Crystal; Space group; Case; experiment; Theory; Theoretical VBM–CBM gap [eV]
tetragonal CsSnCl3 (cesium trichlorostannate); I4/mcm; at the lattice parameters of CsSnBr3; unstrained CsSnCl3 (cubic perovskite, Pm-3m): band gap 2.83 eV (powder, 300 K, UV-visible diffuse reflectance); HSE06; 2.07
Al6As5Sb; C222; at 2 GPa; -; TASK; 2.12
tetragonal YTaGe; P4/nmm; -; -; HISS+SOC; 0.00
AlBNP; P3m1; -0.75% biaxial strain in the (0001) plane; -; vdW-DF3-opt2; 1.19